{"compound": "LaYAl2O6", "space_group": "I-42m", "method": "SevenNet-0 (machine-learned potential)", "frequency of the lowest Γ-point optical mode (negative values denote imaginary frequencies) [1/cm]": -117.1}
{"compound": "Ga2AlPAs2", "space_group": "P3m1", "system": "-1.2% uniaxial strain along [0001]", "method": "DFT (PBE)", "frequency of the lowest Γ-point optical mode (negative values denote imaginary frequencies) [1/cm]": 59.14}
{"compound": "Ta2NbN3", "space_group": "R32", "system": "-0.8% biaxial strain in the (10-10) plane", "method": "SevenNet-l3i5 (machine-learned potential)", "frequency of the lowest Γ-point optical mode (negative values denote imaginary frequencies) [1/cm]": 155.4}
{"compound": "HgZnSSe", "space_group": "R3m", "system": "+1% biaxial strain in the (0001) plane", "method": "DFT-LDA", "frequency of the lowest Γ-point optical mode (negative values denote imaginary frequencies) [1/cm]": 32.24}
{"compound": "SiO2", "space_group": "I4_1/amd", "system": "+4.5% (100) biaxial strain", "expt.": "unstrained SiO2 (phase not stated): electronic permittivity 2.3 (from n squared)", "method": "DFT (PBEsol)", "frequency of the lowest Γ-point optical mode (negative values denote imaginary frequencies) [1/cm]": 272.4, "average ε∞": 3.338}
{"compound": "K2WO4", "space_group": "C2/m", "system": "+1.6% biaxial (001) strain at constant perpendicular cell length", "method": "DFT (PBEsol)", "frequency of the lowest Γ-point optical mode (negative values denote imaginary frequencies) [1/cm]": 28.09}
{"compound": "CoCl2", "system": "isolated sheet, uniaxial strain of -1.5% parallel to the shortest primitive vector", "method": "SevenNet-0 (machine-learned potential)", "frequency of the lowest Γ-point optical mode (negative values denote imaginary frequencies) [1/cm]": 137.9}
{"compound": "B3PAs2", "space_group": "Imm2", "system": "+1.6% (100) biaxial strain", "method": "rev-vdW-DF2", "frequency of the lowest Γ-point optical mode (negative values denote imaginary frequencies) [1/cm]": 180.4}
{"compound": "hexagonal NiSe", "system": "pressurized to 5 GPa", "method": "PET-OMat-S (machine-learned potential)", "frequency of the lowest Γ-point optical mode (negative values denote imaginary frequencies) [1/cm]": 115.1}
{"compound": "PbFCl-type YOCl", "system": "strained +1.12% in shear between [001] and [100]", "method": "r2SCAN meta-GGA", "frequency of the lowest Γ-point optical mode (negative values denote imaginary frequencies) [1/cm]": 99.10, "average ε∞": 3.979, "polarization-averaged long-wavelength refractive index": 1.995}
{"compound": "ordered Sc0.5In0.5N", "space_group": "Pmn2_1", "system": "uniaxial [001] strain of +0.8%", "method": "r2SCAN+D3(BJ)", "frequency of the lowest Γ-point optical mode (negative values denote imaginary frequencies) [1/cm]": 98.13, "average ε∞": 6.335, "polarization-averaged long-wavelength refractive index": 2.517}
{"compound": "TaMnPtAl", "space_group": "F-43m", "method": "SevenNet-0 (machine-learned potential)", "frequency of the lowest Γ-point optical mode (negative values denote imaginary frequencies) [1/cm]": 111.3}
{"compound": "inverse perovskite Ca3SnO", "method": "DFT (PBEsol)", "frequency of the lowest Γ-point optical mode (negative values denote imaginary frequencies) [1/cm]": 117.0}
{"compound": "zinc-blende HgTe", "system": "uniaxial [001] strain of +2.4%", "method": "DFT (PBEsol)", "frequency of the lowest Γ-point optical mode (negative values denote imaginary frequencies) [1/cm]": 107.2}
{"compound": "w-BN", "space_group": "P6_3mc", "system": "-1% (10-10) biaxial strain", "method": "GFN1-xTB (tight binding)", "frequency of the lowest Γ-point optical mode (negative values denote imaginary frequencies) [1/cm]": 456.0}
{"compound": "WSeTe", "system": "sheet", "method": "DFT (PBEsol)", "frequency of the lowest Γ-point optical mode (negative values denote imaginary frequencies) [1/cm]": 138.5}
{"compound": "trigonal Te", "space_group": "P3121", "system": "+2% biaxial strain in the (0001) plane", "method": "PBEsol+D3(BJ)", "frequency of the lowest Γ-point optical mode (negative values denote imaginary frequencies) [1/cm]": 82.27}
{"compound": "zinc-blende GaBi", "space_group": "F-43m", "system": "-1% (110) biaxial strain", "method": "RPBE", "frequency of the lowest Γ-point optical mode (negative values denote imaginary frequencies) [1/cm]": 164.2}
{"compound": "ordered Sn0.2Si0.8C", "space_group": "R3m", "method": "PET-OMAD-S+D3(BJ) (machine-learned potential)", "frequency of the lowest Γ-point optical mode (negative values denote imaginary frequencies) [1/cm]": 97.38}
{"compound": "YInAl2N4", "space_group": "C2/m", "method": "DFT (PBEsol)", "frequency of the lowest Γ-point optical mode (negative values denote imaginary frequencies) [1/cm]": 144.0, "average ε∞": 7.765, "polarization-averaged long-wavelength refractive index": 2.787}
{"compound": "ScAl3C3", "space_group": "P63/mmc", "system": "+0.75% biaxial strain in the (0001) plane", "method": "DFT (PBEsol)", "frequency of the lowest Γ-point optical mode (negative values denote imaginary frequencies) [1/cm]": 56.26}
{"compound": "MgGeO3", "space_group": "R32", "system": "pressurized to 2 GPa", "expt.": "MgGeO3 (phase not stated) at ambient pressure: refractive index 1.741 (at 589 nm, least principal value)", "method": "DFT (PBE)", "frequency of the lowest Γ-point optical mode (negative values denote imaginary frequencies) [1/cm]": 206.2, "average ε∞": 3.835, "polarization-averaged long-wavelength refractive index": 1.958, "linear birefringence (e-ray index minus o-ray index)": 0.041}
{"compound": "ordered Cd0.5Zn0.5O", "space_group": "P3m1", "system": "+2.4% biaxial (0001) strain at constant perpendicular cell length", "method": "DFT (PBE)", "frequency of the lowest Γ-point optical mode (negative values denote imaginary frequencies) [1/cm]": 78.60}
{"compound": "carobbiite (KF)", "system": "uniaxial [001] strain of +2%", "expt.": "unstrained KF (Fm-3m): electronic permittivity 1.85; unstrained KF (rock-salt, Fm-3m): refractive index 1.3629 (at 589 nm)", "method": "DFT (PBEsol)", "frequency of the lowest Γ-point optical mode (negative values denote imaginary frequencies) [1/cm]": 150.8, "average ε∞": 2.010, "polarization-averaged long-wavelength refractive index": 1.418, "linear birefringence (e-ray index minus o-ray index)": -0.004}
{"compound": "WSe2", "system": "isolated sheet", "method": "revPBE", "frequency of the lowest Γ-point optical mode (negative values denote imaginary frequencies) [1/cm]": 166.9}
{"compound": "WSiGe", "space_group": "P3_212", "system": "uniaxial [0001] strain of -1.5%", "method": "r2SCAN meta-GGA", "frequency of the lowest Γ-point optical mode (negative values denote imaginary frequencies) [1/cm]": 130.1}
{"compound": "ordered Cd0.5Zn0.5Te", "space_group": "P3m1", "method": "DFT (PBE)", "frequency of the lowest Γ-point optical mode (negative values denote imaginary frequencies) [1/cm]": 31.54}
{"compound": "4H-SiC", "space_group": "P6_3mc", "system": "uniaxial [0001] strain of -3%, laterally clamped", "expt.": "unstrained SiC (4H, P63mc): electronic permittivity 6.78 (along c)", "method": "DFT (PBEsol)", "frequency of the lowest Γ-point optical mode (negative values denote imaginary frequencies) [1/cm]": 188.2, "average ε∞": 7.087}
{"compound": "AlTiTaO6", "space_group": "P4_2nm", "method": "DFT (PBE)", "frequency of the lowest Γ-point optical mode (negative values denote imaginary frequencies) [1/cm]": -40.25, "average ε∞": 5.779, "polarization-averaged long-wavelength refractive index": 2.404}
{"compound": "RhIrO4", "space_group": "Cmmm", "system": "pressurized to 8 GPa", "method": "PET-OMAD-S (machine-learned potential)", "frequency of the lowest Γ-point optical mode (negative values denote imaginary frequencies) [1/cm]": 104.3}
{"compound": "MnCo4Ni3", "space_group": "P-4m2", "method": "PET-OMat-S (machine-learned potential)", "frequency of the lowest Γ-point optical mode (negative values denote imaginary frequencies) [1/cm]": 151.4}
{"compound": "Mg5S3Se2", "space_group": "R3m", "method": "PET-OMat-S (machine-learned potential)", "frequency of the lowest Γ-point optical mode (negative values denote imaginary frequencies) [1/cm]": 36.72}